First-principles data

Mn3Sn (I4/mmm) by PBEsol => V/N 13.6 Å³ per atom; vs experiment: Mn3Sn (P63/mmc): volume = 15.77 Å³/atom (diffraction)
NaFeF$_{3}$ (Cmcm), ferromagnetic configuration by PBEsol+U => net magnetic moment μ 0.80 μB/atom
Sn$_{2}$FeNbO$_{6}$ (P4/mmm) by r²SCAN => net magnetic moment μ 0.48 μB/atom
Hg$_{2}$BiCl (R3m), under 1.5 GPa by PBE => electronic DOS in a window of about ±0.2 eV centered on the Fermi energy 0.197 states/eV per atom
MnFe2Pd3Ni6 (Pmm2), +1.6% biaxial strain in the (001) plane by vdW-DF-C09 => net magnetic moment μ 1.19 μB/atom
SnNb$_{2}$S$_{6}$ (P$\bar{3}$m1) by r²SCAN+rVV10 (remark: without LO-TO splitting) => highest Γ-point phonon frequency 391 1/cm
CoPdNi$_{2}$ (C2/m), -1% strain applied along the [100] axis by PBEsol => V/N 11.5 Å³ per atom
BiFeO3 (P4mm), +0.8% biaxial strain in the (001) plane by rev-vdW-DF2 => electron band mass 1.83 mₑ
Mg$_{2}$CdZn$_{2}$Te$_{5}$ (Imm2) by PBEsol => lowest optical phonon frequency at Γ (imaginary shown as negative) 31.65 1/cm, ⟨ε$_{∞}$⟩ 7.528, n$_{∞}$ (orientational average) 2.744
Ru$_{2}$Ni (P$\bar{6}$2m) by PBEsol => formation energy from the elements 0.11 eV atom⁻¹
LaYO$_{3}$ (P3m1), (10$\bar{1}$0) in-plane biaxial strain of +1.5% by MACE-MPA-0 (machine-learned potential) => V/N 15.4 Å³ per atom
KTaO$_{3}$ (Pm$\bar{3}$m) by PBEsol => maximum phonon frequency at Γ (simulation cell) 917.0 1/cm
VNbCSi (R3m) by PBEsol => electronic DOS in a window of about ±0.2 eV centered on the Fermi energy 0.903 states/eV per atom, mean carrier speed at the Fermi energy 3.426 10⁵ m/s
HgZnSTe (R3m), under 6 GPa by LDA => V/N 23.6 Å³ per atom
Sr$_{4}$As$_{2}$O (I4/mmm), +1.5% strain applied along the [110] axis by HSE06@PBE => theoretical bandgap energy 1.90 eV
ordered MoS$_{0.25}$Se$_{1.75}$ (P3m1), (0001) in-plane biaxial strain of +0.5% by PBE => electron band mass 0.61 mₑ
cubic LaAlO3 (Pm-3m), +1.5% biaxial strain in the (001) plane by MACE-MPA-0+D3(BJ) (machine-learned potential) (remark: without LO-TO splitting) => highest Γ-point phonon frequency 681 1/cm
Ga3Al2N5 (R3m), +1.5% biaxial strain in the (0001) plane, other dimensions held by PET-OMat-S (machine-learned potential) => total energy per atom referenced to zero strain 7.049 meV per atom, half-trace of the in-plane stress tensor (compression negative) 6.425 GPa
rutile (TiO$_{2}$) by WC => hole effective mass (harmonic mean over directions) 3.025 mₑ; vs experiment: TiO2 (anatase, I41/amd): hole mass = 0.8 m_e (298 K)
MoBr$_{6}$ (Im$\bar{3}$m) by LDA => V/N 37.1 Å³ per atom
InS, two-dimensional structure by PBE => theoretical direct gap E$_{g}$,dir 2.105 eV
HfSi2C2Sn (P3m1) by rSCAN => electronic DOS in a window of about ±0.2 eV centered on the Fermi energy 0.343 states/eV per atom
Cd$_{2}$HgS$_{3}$ (I$\bar{4}$m2), (001) in-plane biaxial strain of -2% by r²SCAN => V/N 25.4 Å³ per atom
Zn2NiO3 (P-3m1), -3% biaxial strain in the (0001) plane, other dimensions held by LDA => net magnetic moment μ 0.00 μB/atom